A sheet of NbSeTe was studied in LDA, where its frequency of the lowest Γ-point optical mode (negative values denote imaginary frequencies) equals 105.8 1/cm.
double perovskite Ba2YNbO6 (-0.5% equibiaxial strain in (111)) was studied in PET-MAD-S 1.6+D3(BJ) (machine-learned potential), where its frequency of the lowest Γ-point optical mode (negative values denote imaginary frequencies) equals -91.91 1/cm.
Within PET-OMAD-S (machine-learned potential), Mg5Se2Te3 (space group #160) is found to have a frequency of the lowest Γ-point optical mode (negative values denote imaginary frequencies) of 22.64 1/cm.
TaCoNiSi2 (space group #119) was studied in SevenNet-0 (machine-learned potential) (remark: doubtful: it relaxed to a cell whose proportions differ from the given one's by over 8%), where its frequency of the lowest Γ-point optical mode (negative values denote imaginary frequencies) equals 81.00 1/cm.
InGaN2 (space group #156) (pressure: 6 GPa) was studied in PET-OMAD-S (machine-learned potential), where its frequency of the lowest Γ-point optical mode (negative values denote imaginary frequencies) equals 94.43 1/cm.
CsGeI2Br (space group #47) (+2% equibiaxial strain in (001)) was studied in PBE, where its frequency of the lowest Γ-point optical mode (negative values denote imaginary frequencies) equals -117.0 1/cm.
Within SevenNet-l3i5 (machine-learned potential), Ru2Ni (space group #194) is found to have a frequency of the lowest Γ-point optical mode (negative values denote imaginary frequencies) of 52.45 1/cm.
Within LDA, Ti3In (space group #221) is found to have a frequency of the lowest Γ-point optical mode (negative values denote imaginary frequencies) of 162.9 1/cm.
Pb2Sn4SSe5 (space group #8) was studied in MACE-MPA-0 (machine-learned potential), where its frequency of the lowest Γ-point optical mode (negative values denote imaginary frequencies) equals 20.48 1/cm.
Within Tersoff (force field), GeSi11 (space group #25) (under uniaxial strain of +3% in the [010] direction, other dimensions fixed) is found to have a frequency of the lowest Γ-point optical mode (negative values denote imaginary frequencies) of 99.14 1/cm.
Within PBE, Cd2SSe (space group #156) (-1.5% equibiaxial strain in (0001)) is found to have a frequency of the lowest Γ-point optical mode (negative values denote imaginary frequencies) of 34.29 1/cm.
PdAg2Sn (space group #225) was studied in PBE, where its frequency of the lowest Γ-point optical mode (negative values denote imaginary frequencies) equals 91.73 1/cm.
In experiments on AlF3 (R-3c), the refractive index is 1.38 (average index). Within PBEsol, ReO3-type AlF3 is found to have a frequency of the lowest Γ-point optical mode (negative values denote imaginary frequencies) of 214.6 1/cm, an average ε_∞ of 1.915, a mean long-wavelength refractive index of 1.384 and a n_e − n_o of 0.000.
A sheet of CdCl2 (+1% uniaxial strain in its plane, at right angles to a shortest lattice vector) was studied in PBE, where its frequency of the lowest Γ-point optical mode (negative values denote imaginary frequencies) equals 113.4 1/cm.
A sheet of C (+2% uniaxial strain in its plane, at right angles to a shortest lattice vector, other dimensions held) was studied in PET-MAD-S 1.6 (machine-learned potential), where its frequency of the lowest Γ-point optical mode (negative values denote imaginary frequencies) equals 812.9 1/cm.
Within PET-OMAD-S (machine-learned potential), CdZnAsI (space group #160) (-3% equibiaxial strain in (0001)) is found to have a frequency of the lowest Γ-point optical mode (negative values denote imaginary frequencies) of 34.56 1/cm.
Within PET-OMAD-S (machine-learned potential), TiS (space group #187) (uniaxially strained by -2% along [0001]) is found to have a frequency of the lowest Γ-point optical mode (negative values denote imaginary frequencies) of 374.8 1/cm.
Within PBE, KNaSbNbO6 (space group Pmmm) is found to have a frequency of the lowest Γ-point optical mode (negative values denote imaginary frequencies) of -138.6 1/cm.
Within PBE, Hg2SSe (space group #166) is found to have a frequency of the lowest Γ-point optical mode (negative values denote imaginary frequencies) of -108.6 1/cm.
CoPdGe (space group #156) was studied in MACE-MPA-0 (machine-learned potential), where its frequency of the lowest Γ-point optical mode (negative values denote imaginary frequencies) equals 76.98 1/cm.
Zr2Au (space group I4/mmm) was studied in MACE-MPA-0 (machine-learned potential), where its frequency of the lowest Γ-point optical mode (negative values denote imaginary frequencies) equals 90.17 1/cm.
ScLuAl2O6 (space group #51) was studied in SevenNet-0 (machine-learned potential), where its frequency of the lowest Γ-point optical mode (negative values denote imaginary frequencies) equals -169.7 1/cm.
Measurements on unstrained SbI3 (R-3) find an electronic permittivity of 5.3 (in the basal plane), a refractive index of 2.78 (at 589 nm, 298 K) and a size of the birefringence of 0.46 (single crystal, at 700 nm, 295 K, uniaxial negative). trigonal SbI3 (-0.5% equibiaxial strain in (0001)) was studied in PBE+D3(BJ), where its frequency of the lowest Γ-point optical mode (negative values denote imaginary frequencies) equals 36.07 1/cm, its average ε_∞ equals 7.624, its mean long-wavelength refractive index equals 2.761 and its n_e − n_o equals -0.337.
rutile HfO2 was studied in PET-MAD-S 1.6 (machine-learned potential), where its frequency of the lowest Γ-point optical mode (negative values denote imaginary frequencies) equals 100.5 1/cm.
Within PET-OMat-S (machine-learned potential), TaNbW2Al12 (space group Pmmm) is found to have a frequency of the lowest Γ-point optical mode (negative values denote imaginary frequencies) of 76.92 1/cm.
La2YCu3O6 (space group C2/m) was studied in MACE-MPA-0+D3(BJ) (machine-learned potential), where its frequency of the lowest Γ-point optical mode (negative values denote imaginary frequencies) equals 44.65 1/cm.
Within SevenNet-l3i5 (machine-learned potential), PbTiO2Se (space group P4mm) is found to have a frequency of the lowest Γ-point optical mode (negative values denote imaginary frequencies) of 23.26 1/cm.
Within bond-order (force field), Cd4SeTe3 (space group P3m1) (-2% biaxial strain in the (0001) plane) is found to have a frequency of the lowest Γ-point optical mode (negative values denote imaginary frequencies) of 33.11 1/cm.
Within PBE+D3(BJ), rock-salt LiCl (space group Fm-3m) (-2% biaxial strain in the (001) plane) is found to have a frequency of the lowest Γ-point optical mode (negative values denote imaginary frequencies) of 182.3 1/cm.
Within PBE, TaNi2 (space group #139) (+1.5% equibiaxial strain in (100)) is found to have a frequency of the lowest Γ-point optical mode (negative values denote imaginary frequencies) of 165.2 1/cm.
Hg2Ta2O7 pyrochlore was studied in MACE-MPA-0 (machine-learned potential), where its frequency of the lowest Γ-point optical mode (negative values denote imaginary frequencies) equals 30.37 1/cm.
Within PET-OMat-S (machine-learned potential), L10 AuCu (space group #123) (-0.5% equibiaxial strain in (001)) is found to have a frequency of the lowest Γ-point optical mode (negative values denote imaginary frequencies) of 144.9 1/cm.